- KLuI4 [P2/c]: HSEsol theoretical band gap 4.34 eV
- Ca2YGe2Si2 [P4_2/nmc]: r2SCAN largest atomic moment 0.04 μB, magnetisation 0.03 T, size of the spin polarisation at Fermi level 2 %, lead of parallel spins over the best other order 1.4 meV per magnetic atom
- tellurium(VI) oxide [Imma]: r2SCAN energy of formation -0.88 eV/atom; vs experiment: TeO3 (R-3c): formation enthalpy = -348 kJ/mol (298 K)
- RbPbSb [P6_3mc]: r2SCAN+rVV10 theoretical band gap 0.55 eV
- CuFeCrO4 [Imma]: r2SCAN+U volume 10.4 Å³/atom
- BaCdZnP2 [P3m1]: r2SCAN+rVV10 density 5.28 g/cm³, cohesive energy 3.21 eV/atom
- ZnCrF5 [C2/c]: a study of an altermagnet's splitting in HSE06 (with r2SCAN's k-mesh correction) (remark: from a coarse k-mesh) mean altermagnetic splitting in HSE06 0.019 eV
- holmia [R-3c]: r2SCAN volume 14.2 Å³/atom; vs experiment: Ho2O3 (Ia-3): volume = 14.91 Å³/atom (diffraction)